Simulation summary

Q: What does DFT (PBEsol) give for Ga3AlNAs3 (P3m1, No. 156)?
A: The elastic constant C33 is 173.2 GPa, the elastic constant C44 is 33.59 GPa, the Poisson's ratio (Hill average) is 0.318, the Vickers hardness (empirical estimate) is 4.930 GPa, the longitudinal speed of sound in a polycrystal is 4.961 km/s and the transverse speed of sound in a polycrystal is 2.562 km/s.

Q: What does r2SCAN meta-GGA give for YCuO3 (R-3c, No. 167)?
A: The density of states within about 0.2 eV of the Fermi level is 0.224 states/eV per atom.

Task: estimate the r2SCAN meta-GGA result for SrCuTe2 (Cmcm).
Answer: density of states within about 0.2 eV of the Fermi level 0.142 states/eV per atom

Task: estimate the DFT (PBEsol) result for Ga2AlB2P5 (R3m, No. 160) ([0001] axis strained uniaxially by -2%).
Answer: hole mass (harmonic mean over directions) 0.306 m_e, energy relative to the unstrained cell 4.917 meV/atom and uniaxial stress, positive in tension -4.687 GPa

Q: What does B3LYP give for PrSCl (P4/nmm, No. 129) (applied [110]–[001] shear of +1.2%)?
A: The largest spin moment on one atom is 1.912 μB.

Q: What does HSE06 hybrid DFT give for ordered ScFe2Si0.5Ge0.5C (Amm2, No. 38)?
A: The calculated band gap is 0.0 eV.

Task: estimate the PET-OMAD-S (machine-learned potential) result for YSc3In2N6 (Amm2).
Answer: bulk modulus 180 GPa

In the lab, GeO2 (amorphous, vitreous) shows a Young's modulus of 43.3 GPa (298 K). In the lab, GeO2 (rutile structure, P42/mnm) shows a shear modulus of 150.8 GPa (298 K, isotropic average).
Task: estimate the vdW-DF3-opt1 result for pyrite-type GeO2.
Answer: shear modulus (Hill average) 160.4 GPa, Young's modulus (Hill average) 398.9 GPa, elastic constant C11 469.2 GPa, elastic constant C12 154.7 GPa and elastic constant C44 162.5 GPa

Q: What does r2SCAN+rVV10 give for ordered Ca2NBr0.5I0.5 (R-3m, No. 166)?
A: The volume is 21 Å³/atom.

Q: What does r2SCAN meta-GGA give for ordered Ba3Mo0.5W0.5O6 (R-3, No. 148) (biaxially strained by +2% in the (10-10) plane)?
A: The energy relative to the unstrained cell is 5.080 meV/atom and the mean in-plane stress, positive in tension is 2.344 GPa.

Task: estimate the DFT (PBEsol) result for Nb2Mo2CN2 (Imm2, No. 44).
Answer: volume 11 Å³/atom

Q: What does PET-OMat-S (machine-learned potential) give for CdIrLi2 (I4/mmm, No. 139)?
A: The lowest optical phonon at the zone centre (negative if imaginary) is 87.44 cm⁻¹.

Q: What does r2SCAN meta-GGA give for stannite Cu2CoSnSe4?
A: The density of states within about 0.2 eV of the Fermi level is 0.084 states/eV per atom, the spin polarisation near the Fermi level is -8.17 % and the largest spin moment on one atom is 2.334 μB.

Task: estimate the r2SCAN+SOC result for ScPt6Ga (P4/mmm, No. 123).
Answer: density of states within about 0.2 eV of the Fermi level 0.642 states/eV per atom

As measured, Ba3As2O8 (R-3m) has a volume of 15.63 Å³/atom (diffraction).
Task: estimate the rSCAN result for Ba3As2O8 (R-3m, No. 166).
Answer: volume 16 Å³/atom

Task: estimate the WC result for CaTiCl6 (R-3m, No. 166) (remark: doubtful: it relaxed to a cell whose proportions differ from the given one's by over 8%).
Answer: lowest optical phonon at the zone centre (negative if imaginary) -29.20 cm⁻¹

Q: What does r2SCAN+D3(BJ) give for V2Se5 (Pmmn, No. 59)?
A: The mean electron mass is 0.94 m_e.

Task: estimate the r2SCAN meta-GGA result for Ta3Nb2Fe (Cmmm, No. 65) (opposite spins on successive (110) layers).
Answer: volume 17 Å³/atom

Experiment gives Ti (P63/mmc) a longitudinal speed of sound of 6130 m/s (293 K), a transverse speed of sound of 3.12 km/s (commercially pure) and a Debye temperature of 430 K (approximate).
Task: estimate the SevenNet-l3i5 (machine-learned potential) result for Ti (Fd-3m, No. 227).
Answer: longitudinal speed of sound in a polycrystal 4.604 km/s, transverse speed of sound in a polycrystal 1.819 km/s and elastic Debye temperature 235.5 K

Q: What does TPSS give for WInO4 (Cmmm, No. 65)?
A: The calculated band gap is 0.0 eV.

Q: What does PET-OMat-S (machine-learned potential) give for ZnNi5 (R32)?
A: The elastic Debye temperature is 416.2 K.

Q: What does DFT-LDA give for C17H13F3O5S (P-1, No. 2) (under 1 GPa pressure)?
A: The calculated smallest direct gap is 1.652 eV.

Task: estimate the PET-MAD-S 1.6 (machine-learned potential) result for Sn3Bi2Se6 (P-31m, No. 162).
Answer: bulk modulus 40 GPa

Q: What does DFT (PBEsol) give for FeNi4Zn2Sn (P4/mmm, No. 123) (remark: not the ground state)?
A: The lowest optical phonon at the zone centre (negative if imaginary) is 102.9 cm⁻¹.

Q: What does r2SCAN meta-GGA give for Mg6CuGa (Amm2, No. 38) (applied [100]–[010] shear of +2.25%)?
A: The mean distance to the nearest neighbour is 2.934 Å, the shortest distance from Ga to its first shell of neighbours is 2.953 Å and the longest distance from Ga to its first shell of neighbours is 3.120 Å.

Q: What does r2SCAN meta-GGA give for Zr5Te4 (I4/m, No. 87) (biaxially strained by -1.5% in the (001) plane)?
A: The strain normal to the (001) plane is 1.151 %.

Task: estimate the WC result for LuGeTeO6 (P312, No. 149) (remark: doubtful: it includes the strain energy of another functional's geometry).
Answer: energy of formation -1.9 eV/atom

When AgAlSe2 (I-42d) is measured, the refractive index is 2.47 (chalcopyrite).
Task: estimate the DFT (PBEsol) result for chalcopyrite AgAlSe2.
Answer: onset of strong absorption (10 per μm) 2.663 eV, reflectance at 589 nm 26.23 %, refractive index at 589 nm 3.083, extinction coefficient at 589 nm 0.220, refractive index at 193 nm 2.019 and extinction coefficient at 193 nm 2.064

Q: What does r2SCAN meta-GGA give for Cs2Se5 (C2/m)?
A: The mean electron mass is 0.47 m_e.

Q: What does DFT (PBEsol) give for KAgCl3 (R-3c, No. 167) (R-3c starting geometry)?
A: The volume is 25 Å³/atom.

Task: estimate the optB88-vdW result for Ti3Cu (Pm-3m).
Answer: density of states within about 0.2 eV of the Fermi level 1.674 states/eV per atom and mean Fermi velocity 1.714 10⁵ m/s

Task: estimate the DFT (PBEsol) result for TiMnIr6 (P-6m2).
Answer: lowest optical phonon at the zone centre (negative if imaginary) 91.02 cm⁻¹